DFT results

When NaLaZr2O6 (R3) (on the lattice of NaLaTi2O6) is calculated with DFT (PBEsol), the bulk modulus K is 254 GPa.

When SrMg6Al2 (P4/mmm) is calculated with N12-SX, the calculated band gap is 0.00 eV.

When CdMgSe2 (P3m1) (at the lattice parameters of MgZnSe2) is calculated with WC, the calculated band gap is 1.53 eV.

When In5As2Sb3 (Immm) is calculated with r2SCAN meta-GGA, the average volume per atom is 26.1 Å3/atom.

We ran DFT (PBEsol) on tetragonal palladium monosulfide (under uniaxial strain of -1.2% in the [100] direction) and found that its average volume per atom is 16.8 Å3/atom. When unstrained PdS (P42/m) is measured, the volume is 17.07 Å³/atom (diffraction).

When GaAl2CuV2 (I4/mmm) is calculated with PET-OMat-S (machine-learned potential) (remark: without LO-TO splitting), the top zone-centre optical mode is 373 cm⁻¹.

We ran r2SCAN meta-GGA on 27H-carborundum (P3m1) (under uniaxial strain of -0.5% in the [11-20] direction) and found that its average volume per atom is 10.3 Å3/atom. Experimentally, unstrained SiC (R3m) has a volume of 10.35 Å³/atom (diffraction).

When UAsTe (P4/nmm) (+3% (001) biaxial strain) is calculated with HISS (remark: doubtful: the run may have ended in a false, metastable or unconverged electronic or spin state), the magnetic moment is 0.74 Bohr magnetons per atom. Experimentally, unstrained UAsTe (I4/mmm) has a saturation moment per atom of 0.43 μB (magnetization).

We ran HSE12 on IrGe (F-43m) and found that its vL (polycrystal) is 3.857 km s⁻¹, its transverse wave speed cT in a polycrystalline solid is 1.110 km s⁻¹ and its Debye temperature ΘD from the average sound velocity is 137.9 K. Experimentally, IrGe (Pnma) has a Debye temperature of 160 K (polycrystal, calorimetric, T^3 term of normal-state low-temperature heat capacity).

When WRhCoCu (F-43m) is calculated with MGGAC (remark: doubtful), the largest local magnetic moment (spin contribution) is 1.406 μB.

We ran DFT-LDA on W6Hf7O30 (P3) and found that its average volume per atom is 13.4 Å3/atom.

We ran HSE06 hybrid DFT on Ni2LaS4 (I41/a) (in the ferromagnetic phase) and found that its ΔEf is -1.09 eV atom⁻¹.

We ran r²SCAN+D3(BJ) on elemental sulfur (P21/c) (pressurized to 2 GPa) and found that its cell length a is 9.391 Å, its cell parameter along the c axis is 8.894 Å, its density ρ is 2.452 g/cm³, its mean distance to the closest neighbouring atom is 2.001 Å, its shortest S nearest-neighbour distance is 1.973 Å and its longest S bond length in the first coordination shell is 2.182 Å. When S (P21/c) is measured, a = 9.68, b = 7.641, c = 9.409 Å (163 K, X-ray structure analysis, on the paper's own axes). When S (monoclinic, P21/c) at ambient pressure is measured, the density is 2 g/cm³ (298 K).

When paraelectric thiourea (thiocarbamide) is calculated with DD-r²SCANH, the calculated band gap is 6.25 eV.

When Pt2NiCu9 (Cmmm) (+4.5% biaxial strain in the (001) plane) is calculated with DFT (PBEsol), the D(E) averaged from about 0.4 eV below to about 0.4 eV above EF is 0.533 states/eV per atom, the E_strained − E_unstrained is 14.30 meV/atom and the average in-plane stress (tensile positive) is 3.764 GPa.

When FeCo2Ni (I-4m2) is calculated with PET-OMat-S (machine-learned potential), the average volume per atom is 11.0 Å3/atom.